Computed values

GW (G0W0@PBE) run on trigonal ordered In0.5Al0.5N (space group P3m1), (0001) biaxial strain, ε = +0.5% finished: calculated band gap = 1.53 eV [experiment: In0.5Al0.5N (alloy, wurtzite, P63mc): optical gap 2.56 eV (film, sputtered on sapphire, degenerate n-type 10^20-10^21 cm-3, Burstein-Moss shifted)]
GFN1-xTB (tight binding) run on γ-Si3N4 (space group Fd-3m), at 16 GPa finished: calculated band gap = 4.80 eV [experiment: Si3N4 (γ, spinel, Fd-3m) at ambient pressure: band gap 5.05 eV]
HSE06@PBE run on rhombohedral LaYAl2O6 (space group R32), (0001) biaxial strain, ε = -1.5% finished: calculated band gap = 6.53 eV
HSE06@PBE run on h-MgO (space group P63/mmc), -2.4% biaxial strain in the (11-20) plane, other dimensions held finished: calculated band gap = 5.16 eV [experiment: unstrained MgO (phase not stated): band gap 7.8 eV (bulk value, approximate)]
HSE06@PBE run on trigonal ordered In0.5Ga0.25Al0.25N (space group P3m1), P3m1 configuration, 30% heteroatomic pairs finished: calculated band gap = 1.51 eV
PBE0@PBE run on trigonal ordered Ga0.5Al0.5N (space group P3m1) finished: calculated band gap = 4.73 eV
PBE+D3(BJ) run on InBr3 (space group R-3c) finished: calculated band gap = 1.17 eV
HSE06@PBE run on trigonal Se (space group P3121) finished: calculated band gap = 0.96 eV [experiment: band gap 1.85 eV (300 K)]
GW (G0W0@LDA) run on LiICl2 (space group R-3m), at 4.5 GPa finished: calculated band gap = 2.90 eV
MS2 run on rhombohedral HfZr3C3N (space group R3m), (0001) biaxial strain, ε = +1.6% finished: calculated band gap = 0.00 eV
HSE06 run on CsHgBr3 (space group P63/mmc) finished: calculated band gap = 2.56 eV [experiment: CsHgBr3 (trigonal noncentrosymmetric, P32): band gap 3.0 eV (powder, UV-vis diffuse reflectance)]
WC run on orthorhombic ordered Sn0.5Ge0.5O2 (space group Cmmm), uniaxially strained by +1.5% along [001] finished: calculated band gap = 0.85 eV